DFT results

## CsH3Zn2S2O10 (C2/m)
hybrid DFT (HSE06) results
computed minimum direct energy gap: 6.040 eV

## Ca2TeSe2 (I4/mmm)
PBE0 results
computed minimum direct energy gap: 2.378 eV
50th-percentile optical transition energy: 5.282 eV

## ScInTeS5 (P1)
DFT (PBEsol) results
computed minimum direct energy gap: 1.656 eV

## PbSnTe2 (Amm2)
hybrid DFT (HSE06) results
computed minimum direct energy gap: 1.083 eV

## SeO2 (Pmc21), -2% biaxial strain in the (010) plane
HSE06+D3 results
computed minimum direct energy gap: 5.609 eV
50th-percentile optical transition energy: 9.200 eV
strain energy E_s: 3.356 meV per atom
average in-plane stress (tensile positive): -1.670 GPa

## La2SeH4 (R-3m)
hybrid DFT (HSE06) results
computed minimum direct energy gap: 2.918 eV

## lanthanum bromide (R-3), constrained to the YBr3 lattice
HSE06+D3 results
computed minimum direct energy gap: 5.035 eV
Voigt–Reuss–Hill shear modulus: 3.04 GPa
Young's modulus (Voigt–Reuss–Hill average): 8.53 GPa
C11: 25.23 GPa
C12: 19.73 GPa
C13: 7.12 GPa
measured: unstrained LaBr3 (P63/m): optical gap = 5.4 eV (10 K, synchrotron luminescence excitation spectra)

## Cu2ZnSiSSe3 (Cm)
LC-ωPBE results
computed minimum direct energy gap: 6.477 eV
50th-percentile optical transition energy: 11.38 eV